DFT results

Calculations on AgGaSiSe4 (I-4) (on the lattice of AgInSiSe4) with PBEsol yield a lowest optical phonon frequency at Γ (imaginary shown as negative) of 51.33 cm⁻¹, an average high-frequency dielectric constant of 8.228, a static refractive index n(0) averaged over directions of 2.869 and an optical anisotropy Δn (n_e − n_o) of 0.053. With HSE06, we obtain for Ga₅RuY (P4/mmm, #123) a computed electronic band gap of 0.00 eV. With HSE06+D3, we obtain for BCl (P4₂/nmc, #137) (at 2 GPa) a computed electronic band gap of 3.93 eV. With LDA, we obtain for RhV (Pm-3m, #221) an atomic volume of 13.2 Å3/atom. Experimentally, RhV (P4/mmm) has a volume of 13.58 Å³/atom (diffraction).